{"formula": "AgScSe2", "sg": "P-421m, no. 113", "xc": "r2SCAN", "E_form [eV per atom]": -1.25}
{"formula": "Ga6PAs5", "sg": "C2", "xc": "PBEsol", "lowest optical-branch frequency at the BZ center (negative for an imaginary mode) [cm⁻¹]": 75.26}
{"formula": "MnCaF6", "sg": "P312, no. 149", "xc": "r²SCAN+SOC", "magnetization M [μ_B/atom]": 0.37}
{"formula": "Ni3PdTi2HfP4", "sg": "Pm, no. 6", "case": "(001) in-plane biaxial strain of -2%", "xc": "HSE06", "electronic density of states near the Fermi level (within about 0.4 eV) [states/eV per atom]": 0.168, "strain energy [meV/atom]": 11.28, "half-trace of the in-plane stress tensor (compression negative) [GPa]": -6.600}
{"formula": "BaLi2GeSTeSe2", "sg": "Cm, no. 8", "xc": "AM05", "E_form [eV per atom]": -1.14}
{"formula": "CrO2Cl2", "sg": "P21, no. 4", "case": "1.5 GPa", "xc": "HSE06+D3", "calculated energy band gap [eV]": 3.48}
{"formula": "VKCsF2Br4", "sg": "I-4m2, no. 119", "xc": "r2SCAN", "remark": "doubtful", "electron effective mass m* [m_e]": 8.75}
{"formula": "S", "sg": "P3221, no. 154", "case": "(11-20) in-plane biaxial strain of +1.5%", "xc": "B3LYP", "calculated energy band gap [eV]": 3.55, "measured": "unstrained S (orthorhombic, Fddd): band gap = 2.6 eV"}
{"formula": "NaCs2SbO4", "sg": "I-4, no. 82", "case": "0.5 GPa", "xc": "revM11", "calculated energy band gap [eV]": 9.78}
{"formula": "Sc3BiO6", "sg": "R-3, no. 148", "xc": "TASK", "absorption edge at α = 10 μm⁻¹ [eV]": 4.915, "reflectance at 589 nm [%]": 12.54, "n at 589 nm": 2.097, "extinction coefficient k at 589 nm": 0.000, "n at 193 nm": 2.976, "extinction coefficient k at 193 nm": 1.035}
{"formula": "Ag5F4Cl", "sg": "I4/m, no. 87", "xc": "MS0", "remark": "doubtful: it includes the strain energy of another functional's geometry", "E_form [eV per atom]": -0.80}
{"formula": "CuPt2NiAl4", "sg": "Cmmm", "xc": "WC", "electronic density of states near the Fermi level (within about 0.2 eV) [states/eV per atom]": 0.299}
{"formula": "SnMnTl2Te4", "sg": "I-42m, no. 121", "case": "(001) in-plane biaxial strain of -1%", "xc": "BLYP", "magnetization M [μ_B/atom]": 0.00}
{"formula": "AlPt2Pd", "sg": "P4/mmm, no. 123", "xc": "SevenNet-0 (machine-learned potential)", "bulk modulus [GPa]": 188}
{"formula": "TaPt2SSe5", "sg": "P3m1", "xc": "BEEF-vdW", "remark": "doubtful: it relaxed to a cell whose proportions differ from the given one's by over 8%", "V/N [Å^3/atom]": 24.3}
{"formula": "α-UO3", "sg": "P-3m1", "xc": "DD-r²SCANH", "calculated energy band gap [eV]": 2.95, "measured": "UO3 (P-3m1): band gap = 2.26 eV (film, UV-vis spectroscopy)"}